| Crystal | Symmetry | System | measured | Method | Remark | Result |
|---|---|---|---|---|---|---|
| K2In2IClBr2 | P4mm | fixed Tl2In2IClBr2 cell | - | PBE0 | - | calculated lowest direct bandgap 3.822 eV |
| orthorhombic germanium monosulfide | Pnma | - | smallest direct gap = 1.7 eV (single crystal, 20 K, photoreflectance) | GW (G0W0 from PBE) | - | calculated lowest direct bandgap 1.532 eV |
| Sr2ScNbO6 | Amm2 | -1.5% equibiaxial strain in (010) | - | PBEsol | doubtful | electron effective mass m* 0.83 mₑ |
| theta-Al2O3 | C2/m | -2% biaxial strain in the (001) plane | unstrained Al2O3 (θ, C2/m): band gap = 7.4 eV | PBEsol | - | calculated energy gap 4.73 eV |
| LaY4N5 | R-3m | +1% equibiaxial strain in (0001) | - | PBE | - | lattice constant a 3.555 Å; unit cell dimension c 43.11 Å; ρ_calc 5.960 g/cm^3; mean nearest-neighbour distance 2.495 Å; shortest La–X distance (X in the first shell) 2.594 Å; longest center-to-vertex distance in the La coordination polyhedron 2.594 Å |
| Al8Se5S3 | Pm | +0.8% equibiaxial strain in (001) | - | HSE06@PBE | - | calculated lowest direct bandgap 1.839 eV |
| Y2PTe2S | P-3m1 | - | - | revPBE | - | D(E) averaged from about 0.2 eV below to about 0.2 eV above EF 1.071 states/eV per atom |
| CsAlSiO4 | P6_3 | - | - | PBEsol | doubtful | reciprocal of the direction-averaged inverse hole effective mass 1.799 mₑ |
| KScZr2O6 | Amm2 | - | - | r2SCAN | - | electron effective mass m* 1.63 mₑ |
| Ti4CoAl7 | Imm2 | - | - | PBE | - | lattice constant a 3.885 Å; lattice parameter b 3.916 Å; unit cell dimension c 24.25 Å; ρ_calc 3.955 g/cm^3; mean nearest-neighbour distance 2.715 Å |
| Sr2RuO2S2 | Imm2 | uniaxial strain ∥ [001]: +1.5%, transverse dimensions constant | - | PBE | - | mean nearest-neighbour distance 2.334 Å; shortest O–X distance (X in the first shell) 1.937 Å; longest center-to-vertex distance in the O coordination polyhedron 2.012 Å |
| zinc-blende beryllium selenide | F-43m | - | BeSe (F-43m): highest zone-centre phonon = 501 cm⁻¹ (film, Raman scattering) | RPBE | without LO-TO splitting | top zone-centre optical mode 480 1/cm |
| Mo3Pd | Pm-3m | fixed Mo3Ni cell | - | MACE-MPA-0 (machine-learned potential) | without LO-TO splitting | top zone-centre optical mode 256 1/cm |
| SrEu | Cmmm | - | - | PBEsol | - | D(E) averaged from about 0.4 eV below to about 0.4 eV above EF 2.192 states/eV per atom; maximum atom-resolved spin moment 7.114 μ_B |
| MgZnO2 | P-6m2 | -2.25% equibiaxial strain in (10-10) | MgZnO2 (alloy, P63mc): band gap = 4.5 eV (film) | GW (G0W0 from PBE) | - | calculated energy gap 2.95 eV |
| YBi2Pb | P4/mmm | - | - | WC | - | D(E) averaged from about 0.2 eV below to about 0.2 eV above EF 0.569 states/eV per atom; Fermi velocity averaged over the Fermi surface 7.144 10⁵ m/s |